DFT results

- AuCuGa2O4 in P-6m2: DFT-PBEsol volume per atom 11 Å3/atom
- BaCo2Ge2 in I4/mmm: DFT-r2SCAN volume per atom 20 Å3/atom
- MoIr3 in P63/mmc: TPSS enthalpy of formation -0.3 eV atom⁻¹
- NbSe2 in P63/mmc: DFT-HSE06 volume per atom 26 Å3/atom [lab value: volume 21.44 Å³/atom (diffraction)]